Calculated properties

When arsenic substituting for tin (AsSn) in AuSn (space group #63) (under -1.5% of biaxial strain in the (11-20) plane, 1 in 16) is calculated with PBEsol, the lattice constant a is 4.412 Å, the lattice constant b is 7.397 Å, the lattice constant c is 5.451 Å, the mean distance from the doped site to its 6 nearest neighbours is 2.785 Å and the change in volume per atom is -0.692 %.
We ran PBEsol on TiTaGeSi3 (space group C2) and found that its lattice constant a is 4.819 Å, its lattice constant b is 8.325 Å, its lattice constant c is 4.945 Å, its density is 7.387 g/cm³, its mean distance to the nearest neighbour is 2.555 Å and its mean distance from Ta to its 10 nearest neighbours is 2.705 Å.
When 2H-MoSe₂ (space group #194) is calculated with rev-vdW-DF2, the lattice constant a is 3.304 Å and the lattice constant c is 13.03 Å. Experiment gives MoSe2 (P63/mmc) a = 3.292, c = 12.936 Å (X-ray diffraction).
When tantalum substituting for tungsten (TaW) in GeSiTiW (space group #25) (1 in 8) is calculated with r2SCAN, the lattice constant a is 3.117 Å, the lattice constant b is 8.035 Å, the lattice constant c is 4.857 Å, the mean distance from the doped site to its 12 nearest neighbours is 2.838 Å and the change in volume per atom is 0.671 %.
When HfSeS (space group P-3m1) is calculated with PBE+D3(BJ), the lattice constant a is 3.654 Å and the lattice constant c is 23.68 Å.
When tellurium substituting for arsenic (Te_As) in As₂Se₃V₃ (space group #189) (1 in 6) is calculated with PBEsol (remark: not the ground state), the lattice constant a is 7.041 Å, the lattice constant c is 3.272 Å, the mean distance from the doped site to its 6 nearest neighbours is 2.834 Å and the change in volume per atom is 3.157 %.
When cubic BaO₃Zr (space group #221) is calculated with PBEsol, the lattice constant a is 4.180 Å. In the lab, it shows a = 4.19 Å (cubic perovskite, 295 K, powder XRD).
When Sn substituting for Hf in Hf2TiN3 (space group I4/mmm) (1 in 10) is calculated with PBEsol, the lattice constant a is 3.132 Å, the lattice constant c is 13.31 Å, the mean distance from the doped site to its 6 nearest neighbours is 2.204 Å and the change in volume per atom is 0.868 %.
We ran PBEsol on layered LiMoO₂ (space group #166) and found that its lattice constant a is 2.755 Å, its lattice constant c is 16.03 Å, its density is 6.377 g/cm³, its mean distance to the nearest neighbour is 2.062 Å and its shortest distance between two atoms is 2.046 Å. As measured, it has a = 2.866, c = 15.474 Å (neutron powder diffraction).
When Ga₂InN₃ (space group #164) is calculated with PBEsol, the lattice constant a is 3.087 Å, the lattice constant c is 7.601 Å, the density is 7.843 g/cm³, the mean distance to the nearest neighbour is 2.160 Å and the shortest distance between two atoms is 2.132 Å.
We ran PBEsol on A-Gd₂O₃ and found that its lattice constant a is 3.702 Å and its lattice constant c is 5.835 Å.
When vanadium substituting for zirconium in cubic perovskite O₃SrZr (1 in 8) is calculated with PBE, the lattice constant a is 4.138 Å, the mean distance from the doped site to its 6 nearest neighbours is 1.981 Å and the change in volume per atom is -2.410 %.